Computed values

crystal & symmetry & case & functional & remark & calculated smallest valence-to-conduction band gap at the same k-point [eV] & expt. \\
\hline
wurtzite Si0.5Ge0.5 & - & - & HSE06@PBE & - & 0.969 & - \\
CdZn2S2Se & P3m1 & +2.4% biaxial strain parallel to (0001) & HSE06@PBE & - & 1.687 & - \\
Ge3Sb2S3Te3 & Cm & +0.75% biaxial strain parallel to (100) & r2SCAN+rVV10 & - & 0.659 & - \\
hexagonal LiO & P63/mmc & +0.5% uniaxial strain along [11-20] & DFT-PBEsol & - & 2.126 & unstrained LiO (P63/mmc): optical gap 3.0 eV (powder, 295 K, UV/Vis diffuse reflectance) \\
In2GeSiO7 & Cm & - & HSE06@PBE & - & 4.274 & - \\
double perovskite Sr2AlSbO6 & - & 20 GPa & DFT-PBE & - & 3.057 & - \\
Al2Se2ClBr & Pmm2 & +2.4% biaxial strain in the (001) plane, other dimensions held & PBEsol+D3(BJ) & - & 1.432 & - \\
ordered Si0.375Ge0.625 & Cm & - & GW (G0W0 from PBE) & - & 0.745 & - \\
SrCu2O2 & I41/amd & -1% biaxial strain in the (110) plane & DFT-r2SCAN & - & 2.041 & unstrained SrCu2O2 (I41/amd): band gap 3.3 eV (298 K) \\
Ge2Sb2S5 & Cm & - & DFT-PBEsol & doubtful: the gap is so narrow that the bands may be crossed or inverted & 0.137 & - \\
Mg3ZnO4 & Pm-3m & - & HSE06@PBE & - & 4.866 & - \\
rock salt LiBr & - & 0.5 GPa & GW (G0W0 from PBE) & - & 7.243 & LiBr (Fm-3m) at ambient pressure: band gap 7.6 eV \\
ordered In0.25Ga0.5Al0.25Sb & Pmm2 & 2 GPa & DFT (LDA) & - & 0.217 & - \\
BaMgTi2O6 & Pmm2 & - & GW (G0W0 from PBE) & - & 5.164 & - \\
NbOI2 & C2 & -3% strain applied along the [001] axis & PBE0@PBE & - & 2.469 & - \\
tetragonal GeO2 & - & -1.5% biaxial strain parallel to (001) & HSE06@PBE & - & 3.106 & unstrained GeO2 (rutile, P42/mnm): optical gap 5.35 eV (direct-allowed transition) \\
Ba3Pb2O7 & I4/mmm & - & DFT (LDA) & - & 0.748 & - \\
wurtzite InP & P63mc & - & PBE+D3(BJ) & - & 0.686 & InP (P63mc): band gap 1.42 eV (nanostructure, 300 K, photoluminescence) \\
ordered Ge0.75Si0.25 & P3m1 & (0001) plane strained biaxially by -2.25%, remaining dimensions unchanged & B3PW91 & - & 1.417 & - \\
InHgAsS3 & Cc & (001) plane strained biaxially by +1.5%, remaining dimensions unchanged & HSE06@PBE & - & 1.696 & - \\
ordered Sn0.5Si0.25Ge0.25O2 & Pmmm & - & HSE06@PBE & - & 2.902 & - \\
ordered Mg0.5Zn0.5O & Cmmm & input structure: orthorhombic Cmmm, polymorph 1 & DFT-PBE & - & 2.173 & Mg0.5Zn0.5O (alloy, P63mc): band gap 4.5 eV (film) \\
delafossite CuAlO2 & R-3m & - & DFT-HSE06 & - & 4.017 & - \\
CuPt-type In0.5Ga0.5As & - & +3.6% biaxial strain parallel to (0001) & RPBE & - & 0.260 & In0.5Ga0.5As (alloy, F-43m): band gap 0.72 eV (polycrystal, 300 K, direct, n = 5e16 to 2.5e18 cm-3, photoconductivity) \\